DFT results

[PBE] orthorhombic LaScO3 in Pnma, (001) surface, 5.7 Å film: electron affinity χ = 2.03 eV
[RPBE] (11-20) rhombohedral ordered AlP0.5As0.5 surface in R3m, rhombohedral, 9.9 Å thick film: electron affinity χ = 4.54 eV
[PBE+D3(BJ)] monoclinic ordered MoS1.5Se0.5 in P21/m, monoclinic, 2D sheet, 2L: electron affinity χ = 4.44 eV
[PBE] (11-20) rhombohedral ZnGePAs surface in R3m, rhombohedral, 4.0 Å thick film: electron affinity χ = 4.35 eV
[PBEsol] (11-20) rhombohedral RbGdS2 surface in R-3m, rhombohedral, 8.1 Å thick film: electron affinity χ = 2.70 eV
[rev-vdW-DF2] rhombohedral antimony selenide, 2D sheet, 3L: electron affinity χ = 5.16 eV [lab value: Sb2Se3 (Pnma): electron affinity = 4.15 eV]
[HSE06@PBE] β-gallium selenide in P63/mmc, hexagonal, 2D sheet, 3L: electron affinity χ = 3.70 eV [lab value: GaSe (phase not stated): electron affinity = 3.35 eV]
[r²SCAN] (100) tetragonal CaLaAlO4 surface in I4mm, tetragonal, 5.6 Å thick film: electron affinity χ = 1.56 eV
[HSE03] rhombohedral SnBiSbTe4 in R3m, rhombohedral, 2D sheet, number of layers: 1 (remark: doubtful): electron affinity χ = 4.34 eV
[HSE06@PBE] (110) ZB indium phosphide surface, 12.6 Å thick film: electron affinity χ = 3.98 eV [lab value: electron affinity = 4.38 eV (single crystal, (110) face, photoelectric threshold minus gap)]
[HSE06] rock-salt SnSe in Fm-3m, (001) surface, 6.0 Å film: electron affinity χ = 3.10 eV [lab value: SnSe (orthorhombic (GeS-type, Pnma)): electron affinity = 4.03 eV ((100) face, photoemission plus optical absorption)]
[PBEsol] KO3Cl, film, in (010) orientation,, ~11 Å thick, outermost O replaced by Se: electron affinity χ = 3.60 eV